Simulation summary

In the lab, MnCu2GeS4 (Pmn21) shows an ordered moment of 4.3 μB (for Mn, neutron diffraction). With DFT (r2SCAN), we obtain for MnCu2GeS4 (space group Pmn21) a maximum local magnetic moment of 4.15 μB, a net magnetization of 0.00 T and an energy by which FM order is favored over the best competing order of -7 meV per magnetic atom. With r²SCAN+U, we obtain for VTiLiO4 (space group P43) a maximum local magnetic moment of 1.48 μB, a net magnetization of 0.00 T and an energy by which FM order is favored over the best competing order of -5 meV per magnetic atom. Calculations on Mn3Ni2O8 (space group R-3m) with r²SCAN+U yield a maximum local magnetic moment of 2.69 μB, a net magnetization of 0.75 T and an energy by which FM order is favored over the best competing order of -48 meV per magnetic atom. In the lab, Fe3Co7 (Im-3m) shows a saturation magnetisation of 1.933 T (298 K). Calculations on Fe3Co7 (space group C2/m) with DFT (r2SCAN) yield a maximum local magnetic moment of 3.01 μB, a net magnetization of 2.28 T, an abs((N_↑ − N_↓)/(N_↑ + N_↓)) at EF of 62 % and an energy by which FM order is favored over the best competing order of 161 meV per magnetic atom. Calculations on MgMnF6 (space group R-3) with r²SCAN+rVV10 (remark: the magnetic order is undecided) yield a maximum local magnetic moment of 2.42 μB, a net magnetization of 0.39 T and an energy by which FM order is favored over the best competing order of 0.0 meV per magnetic atom. With r²SCAN+rVV10, we obtain for TiAu3Te4 (space group P2/m) (remark: the magnetic order is undecided) a maximum local magnetic moment of 0.58 μB, a net magnetization of 0.04 T, an abs((N_↑ − N_↓)/(N_↑ + N_↓)) at EF of 29 % and an energy by which FM order is favored over the best competing order of 2 meV per magnetic atom. With r²SCAN+U, we obtain for PaFe3O8 (space group Cmmm) (remark: the magnetic order is undecided) a maximum local magnetic moment of 3.91 μB, a net magnetization of 0.25 T and an energy by which FM order is favored over the best competing order of -84 meV per magnetic atom. With r²SCAN+U, we obtain for Ra2Cu3O5 (space group Cmmm) a maximum local magnetic moment of 0.56 μB, a net magnetization of 0.00 T and an energy by which FM order is favored over the best competing order of -143 meV per magnetic atom.